DFT results

Rb3AuC4N4 in R3c, no. 161 was studied in HISS+SOC, where its calculated energy gap equals 6.1 eV.
Ti2NbNi in P4/mmm, no. 123 was studied in vdW-DF-cx, where its calculated energy gap equals 0.0 eV.
GaCl2Br in C2/m, no. 12 (at 6 GPa) was studied in HSE06+D3, where its calculated energy gap equals 5.1 eV.
Within HSE06, chalcopyrite MgSiP2 is found to have a calculated energy gap of 2.0 eV. Measurements on MgSiP2 (I-42d) find a band gap of 2.34 eV (chalcopyrite, UV-vis-NIR transmittance).
YbCd2Sb2 in P-3m1, no. 164 was studied in LDA, where its calculated energy gap equals 0.0 eV.
P2SSe2 in C2/m, no. 12 was studied in HSE06+D3(BJ), where its calculated energy gap equals 0.7 eV.
Within PBEsol, Ba2Co2Zn in R-3m is found to have a calculated energy gap of 0.0 eV.
Rb2AuBr in R-3m (on the lattice of Rb2AuCl) was studied in DD-RSH-CAM, where its calculated energy gap equals 4.2 eV.
Cs2O in Fm-3m, no. 225 (on the lattice of Rb2O) was studied in HSE06, where its calculated energy gap equals 3.0 eV. In experiments on Cs2O (R-3m), the band gap is 2.0 eV (n-type).
Within MS-PBEl, Zr3RhIn3Ge2 in P-62m is found to have a calculated energy gap of 0.0 eV.
Within LDA, ZnSiPSb in Cc, no. 9 (-0.75% biaxial strain in the (001) plane) is found to have a calculated energy gap of 0.9 eV.
Within HISS+SOC, In2Al4P3Bi3 in P3m1, no. 156 (on the lattice of In2Al4P3Sb3) (remark: doubtful: so small a gap may close between the k-points) is found to have a calculated energy gap of 0.0 eV.
Within PBEsol, YbCo2 in Fd-3m (+2% biaxial strain in the (001) plane) is found to have a calculated energy gap of 0.0 eV.
Within PBEsol, HfNi2Si2 in I4/mmm, no. 139 (+2% uniaxial strain along [001]) is found to have a calculated energy gap of 0.0 eV.
Within HSE03, ordered Sr0.5Ca0.5 in R-3m, no. 166 (on the lattice of BaCa) is found to have a calculated energy gap of 0.0 eV.
Within vdW-DF3-opt1, GaAl2N3 in Immm, no. 71 is found to have a calculated energy gap of 2.5 eV. As measured, GaAl2N3 (alloy, P63mc) has a band gap of 4.87 eV (film, optical transmittance and reflectance).